Calculated properties

Q: What does r2SCAN+D3(BJ) give for zinc-blende gallium(III) nitride (+0.75% strain applied along the [001] axis)?
A: The CBM effective mass is 0.17 m0.
In experiments on unstrained GaN (zincblende, F-43m), the electron mass is 0.15 m_e.

Q: What does PBE+U give for monoclinic Li2FeAlO4 in Pc?
A: The largest atomic spin magnetic moment is 4.240 μ_B.

Task: estimate the DFT (PBEsol) result for cubic MnGa4 in Im-3m.
Answer: atomic volume 16.8 Å³ per atom

Task: estimate the DFT-LDA result for cubic germanium monotelluride.
Answer: atomic volume 25.0 Å³ per atom
Experiment gives it a volume of 27.16 Å³/atom (diffraction).

Task: estimate the revTPSS result for orthorhombic Ti3MoN2 in Imm2 (+3% [001] uniaxial strain, lateral dimensions fixed).
Answer: mean density of states in a window of roughly ±0.2 eV centred on EF 0.703 states/eV per atom

Q: What does PBE+D3(BJ) give for 2H-tin(IV) sulfide in P-3m1 (biaxially strained by +2.4% in the (0001) plane, cell otherwise fixed)?
A: The computed bandgap energy is 1.09 eV.
Measurements on SnS2 (P-3m1) find a band gap of 2.28 eV (single crystal, p-type, halogen-free vapor transport, 5% excess sulfur).

Q: What does DFT-LDA give for GaSe in I4/mcm?
A: The atomic volume is 21.3 Å³ per atom.
Experimentally, GaSe (P63/mmc) has a volume of 24.24 Å³/atom (diffraction).

Q: What does PW91 give for orthorhombic ZrOHCl in Pmm2 (under biaxial strain of -1.6% in the (001) plane)?
A: The mean density of states in a window of roughly ±0.2 eV centred on EF is 0.623 states/eV per atom and the mean Fermi speed is 2.152 10⁵ m/s.

Task: estimate the rSCAN result for alpha-nickel monosulfide (under biaxial strain of +1% in the (0001) plane).
Answer: mean density of states in a window of roughly ±0.2 eV centred on EF 0.627 states/eV per atom, mean Fermi speed 3.533 10⁵ m/s, total energy per atom referenced to zero strain 1.585 meV per atom and average of the two in-plane principal stresses (tension taken as positive) 2.321 GPa

Task: estimate the DFT (r2SCAN) result for Mo3AlC2 in P63/mmc (-2.4% biaxial strain in the (0001) plane).
Answer: mean density of states in a window of roughly ±0.4 eV centred on EF 0.749 states/eV per atom and average of the two in-plane principal stresses (tension taken as positive) -8.915 GPa

Task: estimate the PET-OMat-S (machine-learned potential) result for BaPd2P2 in P4/mmm.
Answer: wavenumber of the lowest-lying optical phonon at the Brillouin zone centre (negative if imaginary) 78.63 1/cm

Task: estimate the DFT (PBEsol) result for orthorhombic CoNiSi2 in Pmn2_1 (lattice fixed to that of CoNiGe2).
Answer: mean density of states in a window of roughly ±0.2 eV centred on EF 0.359 states/eV per atom